DFT results

| Formula | Symmetry | Case | Theory | Result | observed |
|---|---|---|---|---|---|
| InGaSe3 | P6_1 | - | r²SCAN | density 5.12 g/cm³; energy above competing phases -12 meV/atom; cohesive energy 3.27 eV/atom | - |
| BaPoO3 | Pm-3m | - | r2SCAN+rVV10 | formation energy -2.00 eV per atom | - |
| Li2Pt | P6/mmm | - | r²SCAN | volume 13.3 Å³ per atom | volume = 13.46 Å³/atom (diffraction) |
| Pt5CdP | P4/mmm | - | r²SCAN | formation energy -0.41 eV per atom | - |
| Pr3Ga5O12 | Ia-3d | U: 5, valence: 3 | r2SCAN+U, with Pr³⁺ and U = 5 eV | band gap with the 4f electrons by r2SCAN+U 3.77 eV | - |
| KSrGeP2 | Fmmm | - | r²SCAN | calculated least direct gap 0.84 eV | - |
| BaSiSe3 | Cmc2_1 | - | r2SCAN+rVV10 | magnetic moment 0.00 μB per atom | - |
| Cs2OsWO8 | I-42m | gap: HSE06, wavelength: 589, thickness: 500 | r2SCAN with independent particles and HSE06's gap, at 589 nm | refractive index at 589 nm, if that lies below the direct gap 2.19; birefringence at 589 nm, if that lies below the direct gap 0.200 | - |